| crystal | space group | case | functional | result | measured |
|---|---|---|---|---|---|
| lithium metaborate | Cc, no. 9 | - | the Bethe-Salpeter equation (on r2SCAN's bands) | Eb^BSE (lowest singlet exciton) 1.387 eV; energy offset ΔE of the lowest optically bright exciton from the lowest singlet state 133 meV; energy spacing from the lowest singlet exciton (S1) to the first nondark one 133 meV; total oscillator strength density of the lowest-lying bright exciton 0.19 per nm³; f_osc (first bright exciton, optimal polarization) 0.6 per nm³; ΔEST 221.6 meV | - |
| cesium hexabromotitanate | Fm-3m, no. 225 | gap: HSE06 | the Bethe-Salpeter equation (on r2SCAN's bands) | Eb^BSE (lowest singlet exciton) 1.357 eV; energy offset ΔE of the lowest optically bright exciton from the lowest singlet state 374 meV; total oscillator strength density of the lowest-lying bright exciton 0.53 per nm³; f_osc (first bright exciton, optimal polarization) 0.8 per nm³; ΔEST 151.2 meV | - |
| TlK5P2S | Imm2, no. 44 | gap: HSE06 | the Bethe-Salpeter equation (on r2SCAN's bands) | Eb^BSE (lowest singlet exciton) 1.018 eV; ΔEST 176.7 meV | - |
| beta-calcium tetraborate | - | - | the Bethe-Salpeter equation (on r2SCAN's bands) | Eb^BSE (lowest singlet exciton) 1.397 eV; energy offset ΔE of the lowest optically bright exciton from the lowest singlet state 0.000 meV; energy spacing from the lowest singlet exciton (S1) to the first nondark one 0.000 meV; total oscillator strength density of the lowest-lying bright exciton 0.27 per nm³; f_osc (first bright exciton, optimal polarization) 0.8 per nm³; ΔEST 38.4 meV | - |
| antifluorite dipotassium hexachloropalladate | - | gap: HSE06 | the Bethe-Salpeter equation (on r2SCAN's bands) | Eb^BSE (lowest singlet exciton) 1.002 eV; energy offset ΔE of the lowest optically bright exciton from the lowest singlet state 757 meV; total oscillator strength density of the lowest-lying bright exciton 0.21 per nm³; f_osc (first bright exciton, optimal polarization) 0.2 per nm³; ΔEST 311.5 meV | - |
| NaPF6 | R3 | gap: HSE06 | the Bethe-Salpeter equation (on r2SCAN's bands) | Eb^BSE (lowest singlet exciton) 2.833 eV; energy offset ΔE of the lowest optically bright exciton from the lowest singlet state 930 meV; total oscillator strength density of the lowest-lying bright exciton 0.33 per nm³; ΔEST 337.8 meV | - |
| RbCs4Br5 | R-3m, no. 166 | gap: HSE06 | the Bethe-Salpeter equation (on r2SCAN's bands) | Eb^BSE (lowest singlet exciton) 0.623 eV; energy offset ΔE of the lowest optically bright exciton from the lowest singlet state 0.000 meV; total oscillator strength density of the lowest-lying bright exciton 3.15 per nm³; f_osc (first bright exciton, optimal polarization) 9.5 per nm³; ΔEST 151.7 meV | - |
| corundum (aluminium oxide) | - | - | the Bethe-Salpeter equation (on r2SCAN's bands) | Eb^BSE (lowest singlet exciton) 0.512 eV; energy offset ΔE of the lowest optically bright exciton from the lowest singlet state 0.000 meV; energy spacing from the lowest singlet exciton (S1) to the first nondark one 0.000 meV; total oscillator strength density of the lowest-lying bright exciton 2.20 per nm³; f_osc (first bright exciton, optimal polarization) 6.6 per nm³ | exciton binding 0.13 eV (from a model of the critical points, by vacuum ultraviolet spectroscopy) |
| BeP2O6 | Fdd2 | gap: G0W0 | the Bethe-Salpeter equation (on r2SCAN's bands) | Eb^BSE (lowest singlet exciton) 1.459 eV; energy spacing from the lowest singlet exciton (S1) to the first nondark one 78 meV; ΔEST 307.2 meV | - |
| Be2SrN2 | I4/mcm, no. 140 | - | the Bethe-Salpeter equation (on r2SCAN's bands) | Eb^BSE (lowest singlet exciton) 0.270 eV; ΔEST 6.9 meV | - |
| GeSi2O6 | I-42d, no. 122 | gap: G0W0 | the Bethe-Salpeter equation (on r2SCAN's bands) | Eb^BSE (lowest singlet exciton) 1.533 eV; energy spacing from the lowest singlet exciton (S1) to the first nondark one 0.000 meV; ΔEST 397.5 meV | - |
| Ba2SiO6C | P21, no. 4 | gap: HSE06 | the Bethe-Salpeter equation (on r2SCAN's bands) | Eb^BSE (lowest singlet exciton) 2.702 eV; energy offset ΔE of the lowest optically bright exciton from the lowest singlet state 1801 meV; total oscillator strength density of the lowest-lying bright exciton 0.22 per nm³; f_osc (first bright exciton, optimal polarization) 0.7 per nm³; ΔEST 265.5 meV | - |
| anhydrous calcium sulfate | I41/amd, no. 141 | - | the Bethe-Salpeter equation (on r2SCAN's bands) | Eb^BSE (lowest singlet exciton) 1.169 eV; energy offset ΔE of the lowest optically bright exciton from the lowest singlet state 245 meV; total oscillator strength density of the lowest-lying bright exciton 2.86 per nm³; f_osc (first bright exciton, optimal polarization) 4.3 per nm³ | - |
| beryllium carbonate | P3121, no. 152 | gap: G0W0 | the Bethe-Salpeter equation (on r2SCAN's bands) | Eb^BSE (lowest singlet exciton) 3.297 eV; energy offset ΔE of the lowest optically bright exciton from the lowest singlet state 1389 meV; total oscillator strength density of the lowest-lying bright exciton 0.26 per nm³; f_osc (first bright exciton, optimal polarization) 0.8 per nm³; ΔEST 328.5 meV | - |
| chalcopyrite beryllium silicon nitride | - | - | the Bethe-Salpeter equation (on r2SCAN's bands) | Eb^BSE (lowest singlet exciton) 0.218 eV | - |
| tetralithium silicate | P-43n, no. 218 | - | the Bethe-Salpeter equation (on r2SCAN's bands) | Eb^BSE (lowest singlet exciton) 1.325 eV; energy offset ΔE of the lowest optically bright exciton from the lowest singlet state 372 meV; energy spacing from the lowest singlet exciton (S1) to the first nondark one 197 meV; total oscillator strength density of the lowest-lying bright exciton 0.31 per nm³; f_osc (first bright exciton, optimal polarization) 0.3 per nm³; ΔEST 265.0 meV | - |